Calculated properties

## rhombohedral perovskite lanthanum gallate, pressurized to 15 GPa
MGGAC results
theoretical lowest direct band-gap energy E<sub>dir</sub>: 5.336 eV
expt.: LaGaO3 (Pnma) at ambient pressure: band gap 4.4 eV

## Cs2Ga2As2O (space group C2/m), +6.75% shear strain between [100] and [010]
DFT (PBEsol) results
theoretical lowest direct band-gap energy E<sub>dir</sub>: 1.027 eV

## HgZn<sub>3</sub>SeTe<sub>3</sub> (space group R3m), pressurized to 1 GPa
GW (G0W0@r2SCAN) results
theoretical lowest direct band-gap energy E<sub>dir</sub>: 0.764 eV

## In<sub>3</sub>GaAlAs<sub>5</sub> (space group R3m), at the lattice parameters of In<sub>3</sub>GaAlP<sub>5</sub>
GW (G0W0@r2SCAN) results
theoretical lowest direct band-gap energy E<sub>dir</sub>: 1.222 eV

## LaTiNO<sub>2</sub> (space group I2<sub>1</sub>2<sub>1</sub>2<sub>1</sub>)
HSE06 hybrid DFT results
theoretical lowest direct band-gap energy E<sub>dir</sub>: 2.342 eV

## Ga<sub>3</sub>Al<sub>2</sub>As<sub>2</sub>Sb<sub>3</sub> (space group R3m)
DFT-LDA results
theoretical lowest direct band-gap energy E<sub>dir</sub>: 0.233 eV

## AgIn3As2Se2 (space group P-4m2)
PBEsol0 results
theoretical lowest direct band-gap energy E<sub>dir</sub>: 1.079 eV

## MgZnO<sub>2</sub> (space group P-6m2), pressurized to 8 GPa
HSE06 hybrid DFT results
theoretical lowest direct band-gap energy E<sub>dir</sub>: 3.849 eV
expt.: MgZnO2 (alloy, P63mc): band gap 4.5 eV (film)